With PBEsol, we obtain for V$_3$Cr$_2$B$_6$ (space group #65) a mean atomic volume of 8.2 Å^3/atom.

Calculations on TbTe (space group #225) with r2SCAN yield a formation energy from the elements of -1.55 eV per atom. As measured, TbTe (Fm-3m) has a formation enthalpy of -340 kJ/mol (powder, 298 K, EMF of concentration cells).

Calculations on TmPdGa (space group #62) with r2SCAN yield a theoretical density of 10.14 g cm⁻³, an energy relative to the most stable decomposition products of -42 meV/atom and a total DOS at the Fermi energy of 0.51 per eV per atom.

Calculations on ZnInAsSe (space group #160) with r2SCAN yield a largest eigenvalue of κ$_{lat}$ (r2SCAN, phonon BTE, T = 300 K) of 9.24 W/(m·K).